Simulation summary

We ran SevenNet-l3i5 (machine-learned potential) on Li4SnS3O [Cmc21] and found that its ΔH$_{f}$ is -1.21 eV/atom.
We ran rev-vdW-DF2 on Pd3AlPb2Cl2 [Imm2] and found that its ΔH$_{f}$ is -0.38 eV/atom.
When Fe$_{2}$Co$_{3}$Cu$_{3}$ [P4mm] is calculated with PET-OMat-S (machine-learned potential), the ΔH$_{f}$ is 0.08 eV/atom.
We ran DFT-r2SCAN on Li$_{2}$PbSb$_{2}$O$_{7}$ [I4/mmm] and found that its ΔH$_{f}$ is -1.67 eV/atom.
When TiSn$_{2}$S$_{3}$Se$_{3}$ [P3m1] is calculated with PBE+D3(BJ), the ΔH$_{f}$ is -0.69 eV/atom.
We ran DFT-PBE on KTaO3 [Amm2] and found that its ΔH$_{f}$ is -2.67 eV/atom. As measured, KTaO3 (perovskite, Pm-3m) has a formation enthalpy of -1408 kJ/mol (powder, calorimetry).
When HfTiWSi$_{6}$ [P2] is calculated with optB88-vdW, the ΔH$_{f}$ is -0.31 eV/atom.
When Sc3AlN4 [Pm-3m] is calculated with PET-OMAD-S (machine-learned potential), the ΔH$_{f}$ is -1.80 eV/atom.
We ran r²SCAN+rVV10 on MoAg [P4/mmm] (remark: doubtful: it includes the strain energy of another functional's geometry) and found that its ΔH$_{f}$ is 0.54 eV/atom.
We ran AM05 on Li$_{3}$Ni$_{2}$SbO$_{6}$ [C2/m] and found that its ΔH$_{f}$ is -1.42 eV/atom.
We ran PBE+D3(BJ) on NaLiH2 [P4/mmm] and found that its ΔH$_{f}$ is -0.30 eV/atom.
When Ni$_{6}$SbTe$_{2}$ [I4mm] is calculated with DFT (LDA) (remark: doubtful), the ΔH$_{f}$ is -0.15 eV/atom.